Computed values

According to HSE, K2SCl4 (I4/mmm) has a calculated direct gap E_g,dir of 3.655 eV.
According to GGA-PBEsol, ordered Sn0.25Si0.5Ge0.25 (No. 8) has a formation enthalpy of 0.09 eV per atom.
According to r²SCAN, NbV7Ru4 (No. 8) has a longitudinal wave speed c_L in a polycrystal of 6.690 km s⁻¹, a polycrystalline transverse sound velocity of 3.511 km s⁻¹ and an elastic-constant Debye temperature T_D of 489.3 K.
At the r2SCAN+D3(BJ) level, ZrPt2S5Se (No. 156) (remark: without LO-TO splitting) shows a maximum zone-center phonon frequency (no LO-TO splitting) of 356 cm-1.
According to GGA-PBEsol, Ba3SrTaNbO9 (No. 156) has a mean clamped-ion dielectric constant of 4.511, a zero-frequency electronic refractive index (directional average) of 2.124 and a birefringence Δn (n_e − n_o) of -0.092.
According to rMS-RPBEl, Ca4PbTe5 (No. 139) (remark: doubtful: it includes the strain energy of another functional's geometry) has a formation enthalpy of -1.42 eV per atom.
According to WC, LiS2 (P21/c) has a mean atomic volume of 19.1 Å3/atom.
According to LDA, In2GaSb3 (I-4m2) has a formation enthalpy of -0.11 eV per atom.
In the lab, RbYS2 (R-3m) shows a band gap of 4.04 eV (doped, band edge in photoluminescence excitation). At the LDA level, RbYS2 (No. 160) shows a calculated electronic band gap of 2.26 eV.
At the MACE-MPA-0 (machine-learned potential) level, Mo2Ag2Cu (No. 107) (+2.4% [001] uniaxial strain) shows a strain energy of 3.102 meV/atom and a uniaxial stress (+ tensile, − compressive) of 2.666 GPa.
According to B3PW91, MnPtO3 (No. 148) has a mean atomic volume of 11.5 Å3/atom.
According to r²SCAN, ZnSiAs2 (No. 160) (biaxial ε_∥ = +2%, (11-20) plane) has a min. optical phonon freq. at Γ (imag. as negative) of 68.86 cm-1.
At the HSE level, GaAuBi2 (No. 160) (under an applied pressure of 3 GPa) (remark: without LO-TO splitting) shows a maximum zone-center phonon frequency (no LO-TO splitting) of 189 cm-1.
According to MS-PBEl, NbV2Si (No. 40) (remark: doubtful: it includes the strain energy of another functional's geometry) has a formation enthalpy of -0.36 eV per atom.
According to LDA, AlB2P2Sb (No. 156) has an electron band mass of 0.34 m₀.
According to PET-OMat-S (machine-learned potential), GaAl2Sb3 (No. 119) has a min. optical phonon freq. at Γ (imag. as negative) of 60.02 cm-1, a κ_l,avg (300 K) of 28.82 W/(m·K), a phonon thermal conductivity perpendicular to the c-axis at 300 K of 31.06 W/(m·K) and an average κ_L at 300 K (isotopically pure) of 29.25 W/(m·K).